Simulation summary

Mg2ZnO3 (space group P-3m1), -1.6% uniaxial strain along [0001] / r²SCAN+D4 / volume: 9.3 Å^3/atom
ThCr2Si2-type YIr2Si2, at 3 gigapascals / LDA / volume: 15.6 Å^3/atom [measured: YIr2Si2 (P4/nmm) at ambient pressure: volume = 16.12 Å³/atom (293 K, diffraction)]
Ag10Cu2Sn3Sb (space group Pm), under uniaxial strain of +1.6% in the [010] direction / r2SCAN / volume: 18.3 Å^3/atom
Pb2HfSnO6 (space group I4mm) / PBEsol / volume: 13.8 Å^3/atom